Within r2SCAN, orthorhombic NiNpB4 [Cmmm] is found to have a density of 9.69 g/cm³, an energy above competing phases of 52 meV/atom, a cohesive energy of 6.13 eV/atom and a states at Fermi level of 0.38 per eV per atom.

Within PBE, hexagonal V5C4P [P-6m2] is found to have a bulk modulus of 266 GPa.

Within HSE06, orthorhombic Ta2SrO6 [Pbcn] is found to have a theoretical least direct gap of 6.00 eV and a theoretical band gap with spin-orbit coupling of 5.93 eV. As measured, Ta2SrO6 (Pnma) has a band gap of 4.4 eV (powder, diffuse-reflection absorption spectroscopy). As measured, Ta2SrO6 (orthorhombic, Pnma) has a band gap of 4.4 eV.

Ba3Mn2Ni4As6 [Fmmm] was studied in r2SCAN, where its volume equals 21.0 Å³/atom.

trigonal Nb3CN2 [P-3m1] was studied in PBE, where its formation energy equals -0.83 eV/atom.

monoclinic TaAgTl2S4 [Cm] was studied in HSE06, where its theoretical least direct gap equals 2.52 eV.

orthorhombic AlGaTe2 [Pna21] was studied in HSE06, where its theoretical band gap equals 1.58 eV.

Within r²SCAN+D4, monoclinic Zr2Te3I4 [Cm] is found to have a volume of 37.9 Å³/atom.

Within r²SCAN+U, Fe3O4 [I41/amd] is found to have a lead of parallel spins over the best other order of -102.4 meV per magnetic atom.

Within r2SCAN, orthorhombic NiK2As2 [Cmcm] is found to have a volume of 25.5 Å³/atom. In experiments on it, the volume is 26.32 Å³/atom (diffraction).

Within r2SCAN, monoclinic PdSr2TeO6 [P21/c] is found to have a volume of 13.4 Å³/atom.

Within r2SCAN, ScTi2Se4 [Cmmm] is found to have a theoretical band gap of 0.00 eV.

Within r²SCAN+rVV10, Eu2SiO4 [C2/m] is found to have a density of 6.88 g/cm³, an energy above competing phases of -42 meV/atom and a cohesive energy of 6.28 eV/atom. Experiment gives Eu2SiO4 (monoclinic, P21/c) a density of 6.67 g/cm³ (single crystal, 293 K).

Within r²SCAN+rVV10, monoclinic TaNa3Se4 [P21] is found to have a volume of 27.1 Å³/atom.

Mn3O2S [Cc] was studied in PBE, where its magnetic moment equals 0.00 μB/atom.

AlSiSe3 [P-31m] was studied in r²SCAN+rVV10, where its density equals 4.25 g/cm³, its energy above competing phases equals -1 meV/atom and its cohesive energy equals 4.06 eV/atom.

Within r2SCAN, cubic Ni3LuS4 [Pm-3n] (spin polarisation off) is found to have a shear modulus of 44.1 GPa and a Young's modulus of 118 GPa.

Within r2SCAN, monoclinic MnCuF6 [P2/c] is found to have a formation energy of -2.33 eV/atom.

orthorhombic TaZn3O3F5 [Pmm2] was studied in r2SCAN, where its density equals 6.26 g/cm³, its energy above competing phases equals 8 meV/atom and its cohesive energy equals 4.77 eV/atom.

Within HSE06, monoclinic IrTe2Cl [P21/c] is found to have a theoretical least direct gap of 1.84 eV.

Mn3CrTe4 [I-42m] was studied in r²SCAN+rVV10 (remark: the magnetic order is undecided), where its magnetic moment equals 0.00 μB/atom.

Within r2SCAN, tetragonal MgBaSbF [P4/nmm] is found to have a volume of 26.1 Å³/atom.

tetragonal Rh4RbAs4 [I4/m] was studied in r²SCAN+rVV10, where its density equals 7.05 g/cm³, its cohesive energy equals 4.47 eV/atom and its states at Fermi level equals 0.557 per eV per atom.

Within PBE, hexagonal BC [P63mc] is found to have a magnetic moment of 0.00 μB/atom.